DFT results

[rSCAN] tetragonal Co4NiSi10 (space group I4/m) (remark: doubtful: it includes the strain energy of another functional's geometry): formation energy from the elements = -0.42 eV atom⁻¹
[PBE] ScNi4Sb2 (space group P42/mnm): formation energy from the elements = -0.37 eV atom⁻¹
[PBE] tetragonal Mo3Ni5B2 (space group P4/mbm): formation energy from the elements = -0.06 eV atom⁻¹
[PBEsol] tetragonal Ta2Nb2C3 (space group I4/mmm): formation energy from the elements = -0.63 eV atom⁻¹
[PET-MAD-S 1.6 (machine-learned potential)] tetragonal HfZrTi2S8 (space group P422): formation energy from the elements = -1.43 eV atom⁻¹
[TPSS] spinel cadmium aluminum oxide (remark: doubtful: it includes the strain energy of another functional's geometry): formation energy from the elements = -2.52 eV atom⁻¹ [experiment: formation enthalpy -1917 kJ/mol (298 K, Kubaschewski's thermochemical tables)]
[r2SCAN] cristobalite-like germanium(IV) selenide (space group I-42d) (remark: doubtful: it includes the strain energy of another functional's geometry): formation energy from the elements = -0.30 eV atom⁻¹ [experiment: GeSe2 (phase not stated): formation enthalpy -93.2 kJ/mol (298.15 K)]
[rev-vdW-DF2] hexagonal HfSiC2 (space group P63mc): formation energy from the elements = -0.07 eV atom⁻¹
[PBEsol] trigonal In6Sb5N (space group P31m): formation energy from the elements = 0.01 eV atom⁻¹
[PBE] orthorhombic RuIr2NbO8 (space group Cmm2) (remark: doubtful: it includes the strain energy of another functional's geometry): formation energy from the elements = -1.29 eV atom⁻¹
[PET-OMat-S (machine-learned potential)] tetragonal Co3Ni2Si10 (space group I4/mmm): formation energy from the elements = -0.44 eV atom⁻¹
[PBE] rhombohedral PbSnSTe (space group R3m): formation energy from the elements = -0.40 eV atom⁻¹